Calculated properties

tetragonal BaPbCl4 in P4/mmm / GGA-PBEsol / volume: 29.5 Å³ per atom
monoclinic CdPbHg4Se2Te4 in C2 / r²SCAN+rVV10 / volume: 30.5 Å³ per atom
triclinic C4N5S3 in P-1 / HSE06+D3(BJ) / volume: 13.5 Å³ per atom; vs expt.: volume = 13.91 Å³/atom (293 K, diffraction)
hexagonal In3AuAl3Ge2 in P-62m / GGA-PBEsol / volume: 19.7 Å³ per atom
rhombohedral NaDySSe in R3m / r²SCAN / volume: 24.1 Å³ per atom
trigonal MgHg5S3Te3 in P3m1 / r²SCAN / volume: 30.4 Å³ per atom
orthorhombic Cu2CdSiSe2Te2 in Fmm2 / PET-OMAD-S (machine-learned potential) / volume: 24.6 Å³ per atom
monoclinic MnAu6Ag2 in C2/m, (100) biaxial strain, ε = +2.4% / GGA-PBEsol / volume: 17.0 Å³ per atom
orthorhombic SrCuO2, under 5 GPa / r²SCAN / volume: 13.6 Å³ per atom
Ag2Zn2AlGaSe6 in P1 / MACE-MPA-0 (machine-learned potential) / volume: 25.0 Å³ per atom
monoclinic NbSTe in Cm, under 6 GPa / rVV10 / volume: 21.9 Å³ per atom
guanajuatite (dibismuth triselenide), ε_[010] = -1.5%, uniaxial / r²SCAN / volume: 29.6 Å³ per atom; vs expt.: unstrained Bi2Se3 (Pnma): volume = 28.11 Å³/atom (diffraction)
trigonal Ga2Sb2NP3 in P3m1 / PET-OMat-S (machine-learned potential) / volume: 23.0 Å³ per atom
InGa6Sb7 in R3 / GGA-PBEsol / volume: 29.4 Å³ per atom
tetragonal HfCo4Ge6 in I-42m, ε_[110] = +1%, uniaxial / GGA-PBEsol / volume: 14.5 Å³ per atom
monoclinic ordered Co2AlSi1.5Ge0.5 in Cm, under 5 GPa / r²SCAN / volume: 12.0 Å³ per atom